DFT results

chromium heminitride in P-31m by SCAN => volume 10.1 Å³/atom [expt.: volume = 9.97 Å³/atom (diffraction)]